Calculated properties

Compound & Symmetry & System & Method & Calculated band gap [eV] & experiment \\
\hline
Hf1 Mo1 Pd1 Ti1 & P4mm & (001) biaxial strain, ε_∥ = +3.6%, ε_⊥ = 0 & HSE06 & 0.0 & - \\
Cr1 Ge1 V6 & Pm-3 & P = 9 GPa & rev-vdW-DF2 & 0.0 & - \\
Cr2 Ir1 Rh1 Zr4 & P4/mmm & fixed Nb4Cr2IrRh cell & PBEsol+SOC & 0.0 & - \\
Co1 In1 Ni2 Sb1 & P3m1 & fixed PdNi2InSb cell & PBEsol & 0.0 & - \\
L12 CoPt3 & - & +1% (110) biaxial strain & PBEsol+DMFT & 0.0 & - \\
Al2 C2 Nb3 W1 & P3m1 & - & rMGGAC & 0.0 & - \\
Fe1 I1 O6 Rb1 & P312 & P = 20 GPa & HLE17 & 1.1 & - \\
Co2AlSi2 & P-3m1 & +3.38% shear strain between [1-100] and [11-20] & WC & 0.0 & - \\
Ba1 Bi1 H1 Zn1 & P3m1 & fixed SrZnBiH cell & HSE06 & 1.4 & - \\
Bi2GeO5 & Cmc21 & -1% biaxial strain in the (100) plane & vdW-DF2 & 2.6 & Bi2GeO5 (orthorhombic, Cmc21): optical gap = 3.35 eV (powder, nanostructure, from absorption edge near 370 nm, nanosheet microflowers, UV-vis diffuse reflectance) \\
In & Pa-3 & - & r2SCAN & 0.0 & In (I4/mmm): band gap = 0 eV (a metal, no gap) \\
C3 Hf3 N2 V2 & I4/mmm & fixed Hf3Nb2C3N2 cell & N12 & 0.0 & - \\
Mg1 O4 Sr1 & C2 & +0.5% (100) biaxial strain & AM05 & 2.9 & - \\
Cd1 Ce1 Cu1 & P-62m & - & PBEsol+SOC & 0.0 & - \\
Fe1 Ge2 Sc2 Sn4 & I4/mmm & - & GAM & 0.0 & - \\
P9 S2 Se4 & P-1 & - & BEEF-vdW & 0.0 & - \\
Al3 Hf2 Ru1 & P63/mmc & - & HSE06 & 0.0 & - \\
Al4 Cd1 Sb4 Se1 & R3m & under uniaxial strain of +2.4% in the [11-20] direction & TASK & 1.8 & - \\
Al4NP2As & Pm & - & r2SCANh & 0.6 & - \\
O2 Se1 Y4 & R-3m & (11-20) biaxial strain, ε_∥ = +1%, ε_⊥ = 0 & r2SCAN+SOC & 0.0 & - \\
alpha-Bi2Se3 & - & - & revM11 & 5.4 & band gap = 0.28 eV (tetradymite type) \\
YTiTa2O8 & P2 & - & HSE06 & 2.4 & - \\
C2 N5 Nb7 & Immm & (010) biaxial strain, ε_∥ = +2%, ε_⊥ = 0 & r2SCAN & 0.0 & - \\
Ba2 O6 Sc1 Ta1 & P4/mmm & -1.5% strain along the [001] axis, no transverse cell relaxation & PBE0 & 3.1 & unstrained Ba2 O6 Sc1 Ta1 (Fm-3m): band gap = 4.66 eV (powder, diffuse reflectance) \\